Formula, Space group, System, measured, Method, Remark, Result
orthorhombic Li6Cu2In, Immm, -, -, BLYP, -, calculated E_g 0.00 eV
cubic ScIrCoGe, F-43m, on the lattice of ScIrCoSn, -, PBEsol+SOC, -, net magnetic moment μ 0.26 μB per atom
ZrMo5, Cmmm, -, -, WC, -, density of states N(E) averaged over approximately E_F ± 0.2 eV 0.502 states/eV per atom
trigonal In2AlAs3, P-3m1, -, -, PBEsol, -, Hill shear modulus 27.44 GPa; E_Hill 73.55 GPa; Poisson's ratio ν_H in the Hill approximation 0.340; polycrystalline P-wave velocity 4.235 km/s; transverse elastic wave velocity in the polycrystal 2.084 km/s; Debye temperature (elastic) 252.2 K
tetragonal V4Fe2NiPtSn4, I-4, -, -, PBEsol, -, calculated E_g 0.35 eV
monoclinic IrPt2Ge4, C2/m, -, -, PBEsol, -, formation enthalpy -0.40 eV per atom
orthorhombic As2S3, Pnma, -, "As2S3 (phase not stated): smallest direct gap 2.8 eV (single crystal, absorption)", HSE06+D3(BJ), -, calculated lowest direct bandgap 1.924 eV
TiAg3, Fm-3m, -, -, PBEsol, -, V/N 16.4 Å³/atom
tetragonal Mg2AuAlTe4, I-42m, -, -, r2SCAN, -, V/N 31.8 Å³/atom
rhombohedral ZrTi6Sn4, R-3m, +2% biaxial strain in the (0001) plane, -, r2SCAN, -, strain component in the direction normal to (0001) -0.993 %
rhombohedral COSe, R3m, -, -, HSE06+D3(BJ), -, V/N 23.3 Å³/atom
tetragonal U2RuC2, I4/mmm, -, -, PBEsol, -, V/N 14.2 Å³/atom
orthorhombic Ti3NbMn4, Pmmm, +2.25% shear strain between [010] and [100], -, r2SCAN, -, density of states N(E) averaged over approximately E_F ± 0.2 eV 0.954 states/eV per atom; E_strain 1.124 meV per atom; shear stress 1.244 GPa
C2H6Cl5SeTa, Cmc21, -2% biaxial strain in the (001) plane, -, HSE06+D3, -, calculated E_g 3.27 eV
cubic TaCo4Cu, F-43m, +3% biaxial strain in the (001) plane, -, PET-OMat-S (machine-learned potential), -, V/N 12.4 Å³/atom
orthorhombic BaCaCd2Bi4, Imma, -, -, LDA, doubtful: it includes the strain energy of another functional's geometry, formation enthalpy -0.52 eV per atom
hexagonal Zr4AgC2Bi, P-6m2, -, -, r2SCAN, -, calculated E_g 0.00 eV
hexagonal TiZnSn, P6_3/mmc, on the lattice of TiZnAl, -, HSE12s, -, calculated E_g 0.00 eV
orthorhombic C18Br6, Fdd2, at 4.5 GPa, -, DD-RSH-CAM, -, calculated E_g 1.79 eV
rhombohedral PbNiC2O6, R-3m, -, -, LAK, -, orientationally averaged effective hole mass (harmonic average) 3.318 m_0; max. atomic spin moment m_s 1.759 μB
orthorhombic Ru3Ni, Pmm2, +1.5% biaxial strain in the (001) plane, -, r2SCAN, -, V/N 13.1 Å³/atom
Au5Zn3, P4/mmm, +1% biaxial strain in the (001) plane, -, HSE03+SOC, -, calculated E_g 0.00 eV
trigonal Ba3RuFe2Se9, P-3m1, -, -, PBEsol, -, net magnetic moment μ 0.62 μB per atom
rhombohedral Sn5Te6, R-3m, -, -, rev-vdW-DF2, -, calculated E_g 0.00 eV
monoclinic Sr4Ca2SnGeSe8, C2/m, +3.6% shear strain between [001] and [010], -, PBEsol, -, calculated lowest direct bandgap 1.615 eV
ScSb, P63/mmc, started as wurtzite, ScSb (Fm-3m): volume 25.05 Å³/atom (diffraction), HSE06, -, V/N 31.4 Å³/atom
Fe5CoNi2, I4/mmm, -, -, MEAM (force field), -, Hill shear modulus 35.69 GPa; E_Hill 100.7 GPa; elastic stiffness coefficient c11 205.4 GPa; elastic stiffness coefficient c12 203.1 GPa; elastic stiffness coefficient c13 159.1 GPa; elastic stiffness coefficient c33 231.0 GPa
rhombohedral Hf3ZrCN2, R3m, +3% uniaxial strain along [11-20], -, PBEsol, -, average strain perpendicular to the loading direction -0.707 %
Mg2HfBiO6, R3, -, -, r2SCAN, -, cell parameter a 5.364 Å; c-axis lattice parameter 14.35 Å; ρ 7.411 g/cc; average nearest-neighbor distance 2.056 Å
InGeP, P63mc, on the lattice of NaGeP, -, r2SCAN, -, average nearest-neighbor distance 2.606 Å; In-site bond length averaged over the 6 nearest neighbours 3.039 Å
cubic Cs3SF, Pm-3m, on the lattice of Rb3SF, -, DSH, -, calculated lowest direct bandgap 4.449 eV
TaMo3SSe7, Pm, -, -, PET-MAD-S 1.6 (machine-learned potential), doubtful: it includes the strain energy of another functional's geometry, formation enthalpy -0.82 eV per atom